Calculated properties

compound	space group	system	functional	remark	result	experiment
ordered RuGe0.5Si0.5	P2_1/m	-	DFT (PBEsol)	-	average distance from the Ru site to its 10 nearest neighbors 2.668 Å	-
Nb2SrBaO6	P4/mmm	pressure: 5 GPa	DFT (r2SCAN)	-	a-axis lattice constant 4.035 Å; lattice parameter c 8.066 Å; crystal density 6.408 g/cm^3; mean NN distance 2.175 Å; distance from niobium to the closest atom in its first coordination shell 1.989 Å; longest Nb–neighbour distance in the first coordination sphere 2.044 Å	-
ordered GaP0.5As0.5	P-4m2	shear strain of +0.75% between the [110] and [001] directions	DFT (PBE)	without LO-TO splitting	highest optical phonon frequency at Γ 347 cm-1	-
ZnCd2Te3	I-4m2	-2% isotropic strain within the (001) plane	Stillinger-Weber (force field)	-	volume 31.4 Å3/atom	-
Ni3Zr2Ba2O8	I4/mmm	-	DFT (PBEsol)	-	crystal density 6.209 g/cm^3; mean NN distance 2.093 Å; a-axis lattice constant 3.822 Å; lattice parameter c 27.88 Å; average distance from the Ba site to its 4 nearest neighbors 2.444 Å	-
Ga7P3Sb4	R3m	+2% [0001] uniaxial strain, lateral dimensions fixed	DFT (PBEsol)	-	mean NN distance 2.486 Å; distance from antimony to the closest atom in its first coordination shell 2.589 Å; longest Sb–neighbour distance in the first coordination sphere 2.695 Å	-
MoMgSr2O6	I4/m	+2.4% [100] uniaxial strain, lateral dimensions fixed	DFT (PBE)	-	calculated band gap E_g 2.27 eV	unstrained MoMgSr2O6 (I4/m): band gap = 2.7 eV (powder, diffuse reflectance)
Ta2ScLuO8	P2	+0.8% isotropic strain within the (001) plane	DFT (PBE)	-	a-axis lattice constant 4.959 Å; cell parameter along the b axis 5.822 Å; lattice parameter c 5.168 Å; crystal density 7.905 g/cm^3; mean NN distance 1.978 Å; distance from oxygen to the closest atom in its first coordination shell 1.906 Å	-
FePtNi6	P4/mmm	-	DFT (PBEsol)	doubtful	DOS within ~0.2 eV of E_F 1.208 states/eV per atom	-
TiO2	P6_222	-	DFT (PBE)	doubtful	harmonic average of the effective mass of holes over crystal directions 1.706 m_e	TiO2 (anatase, I41/amd): hole mass = 0.8 m_e
ScLaPbO4	I4mm	-	DFT (PBEsol)	-	crystal density 7.451 g/cm^3; mean NN distance 2.133 Å; a-axis lattice constant 3.912 Å; lattice parameter c 13.25 Å; avg. 1NN shell distance (Pb site) 2.165 Å	-
ordered Ge0.875Si0.125	P3m1	+3% isotropic strain within the (0001) plane	hybrid DFT (HSE06)	doubtful: the step to a band edge, which was taken from another method's bands, may not hold here	calculated band gap E_g 0.00 eV	-
Ga2S3	R-3c	-	hybrid DFT (HSE06)	-	calculated band gap E_g 1.25 eV	Ga2S3 (Cc): band gap = 2.8 eV
NbTaO5	I4mm	-	DFT (PBEsol)	-	volume 18.8 Å3/atom	-
SnTi2WS8	C2/m	-1% [001] uniaxial strain	GFN1-xTB (tight binding)	-	DOS within ~0.4 eV of E_F 0.595 states/eV per atom; E_strained − E_unstrained 0.554 meV atom⁻¹; σ (uniaxial, tension positive) -0.719 GPa	-
HgKNaTe2	P-4m2	-	PET-OMAD-S (machine-learned potential)	-	volume 36.3 Å3/atom	-
ordered W0.5Mo0.5N	Imm2	-	DFT (r2SCAN)	-	calculated band gap E_g 0.00 eV	-
Al2Ga3As4P	R3m	-	PET-OMat-S (machine-learned potential)	-	volume 23.1 Å3/atom	-
Cd2Cs2Cl3Br3	Pmm2	-	MS2	doubtful	harmonic average of the effective mass of holes over crystal directions 0.771 m_e	-
karrooite (Ti2MgO5)	-	-	revPBE	doubtful: it includes the strain energy of another functional's geometry	enthalpy of formation -2.83 eV atom⁻¹	formation enthalpy = -2509.3 kJ/mol (298 K, solution calorimetry)
ZrNbBa2O6	P4/mmm	-	SevenNet-0 (machine-learned potential)	-	K_0 151 GPa	-
ZrNbPb2O6	P4/mmm	+1% isotropic strain within the (001) plane	DFT (r2SCAN)	-	DOS within ~0.2 eV of E_F 0.368 states/eV per atom; E_strained − E_unstrained 2.898 meV atom⁻¹; direction-averaged in-plane stress σ_ip (positive for tension) 3.176 GPa	-
PbSiO3	Pm-3m	-	DFT (PBEsol)	without LO-TO splitting	highest optical phonon frequency at Γ 557 cm-1	-
Ga2Pb	P-3m1	-	LAK	-	enthalpy of formation 0.18 eV atom⁻¹	-
Cu2TaZr	P4mm	+1% isotropic strain within the (001) plane	DFT (PBEsol)	-	volume 15.7 Å3/atom	-
ordered Ba0.5Sr0.5Pb3	Fm-3m	-	DFT (PBE)	doubtful	DOS within ~0.2 eV of E_F 0.365 states/eV per atom	-
WHfN2	P-6m2	+2% isotropic strain within the (10-10) plane	DFT-LDA	-	lattice parameter c 5.920 Å; crystal density 14.91 g/cm^3; mean NN distance 2.176 Å; distance from hafnium to the closest atom in its first coordination shell 2.320 Å; longest Hf–neighbour distance in the first coordination sphere 2.353 Å; lattice strain Δd/d_0 of the (10-10) planes -1.165 %	-
PtCo2Fe2	I4mm	-	DFT-LDA	doubtful	enthalpy of formation 0.00 eV atom⁻¹	-
CdCo6Ge6	P6/mmm	-	DFT (PBEsol)	-	enthalpy of formation -0.20 eV atom⁻¹	-
GeSe	-	nanosheet	DFT (PBE)	-	calculated lowest direct bandgap 1.143 eV	-
Bi3GaSc2	P-6m2	at the lattice parameters of Sc2AlBi3	DFT (PBE)	-	mean NN distance 3.002 Å; average distance from the Ga site to its 8 nearest neighbors 3.129 Å	-
Ti2SrPbO6	Fm-3m	+2% [001] uniaxial strain	DFT (r2SCAN)	-	crystal density 6.606 g/cm^3; mean NN distance 2.125 Å; distance from strontium to the closest atom in its first coordination shell 2.763 Å; longest Sr–neighbour distance in the first coordination sphere 2.798 Å; average strain perpendicular to the loading direction -0.508 %	-